Simulation summary

| crystal | symmetry | case | functional | remark | result | experiment |
|---|---|---|---|---|---|---|
| alpha-quartz silica | P3221 | +2% biaxial strain in the (0001) plane | non-SCC DFTB (tight binding) | - | V/N 12.8 Å^3/atom | unstrained SiO2 (P3121): volume 12.56 Å³/atom (diffraction) |
| HgGeBr5Cl | - | freestanding sheet | LDA | - | computed Eg 1.41 eV | - |
| Rh2MnSi | Fm-3m | - | PBEsol | - | mass per unit volume 9.281 g/cm3; mean distance to the closest neighbouring atom 2.560 Å; cell parameter a 5.913 Å; mean Rh-site bond distance (CN = 8) 2.560 Å | - |
| ordered InTe0.5Se0.5 | P-6m2 | +3% biaxial strain in the (0001) plane | r2SCAN+D3(BJ) | - | relative change in the (0001) interplanar spacing -2.375 % | - |
| Pb4C3Ge | P-4m2 | +2% biaxial strain in the (001) plane, other dimensions held | r²SCAN | - | mean distance to the closest neighbouring atom 2.411 Å; shortest Ge nearest-neighbour distance 2.743 Å; longest Ge–X distance (X = first-shell neighbor) 2.743 Å | - |
| MnP-type iron arsenide | - | +2.4% biaxial strain in the (010) plane | r²SCAN | doubtful | DOS within ~0.2 eV of EF 0.097 states/eV per atom | - |
| ordered W0.75Mo0.25Se2 | P-6m2 | - | r2SCAN+rVV10 | - | c33 47.52 GPa; c44 15.92 GPa | - |
| GeTiO4 | Cmmm | - | PET-OMat-S (machine-learned potential) | - | lowest Γ-point phonon frequency excluding acoustic modes (imaginary reported as negative) 72.07 cm^-1 | - |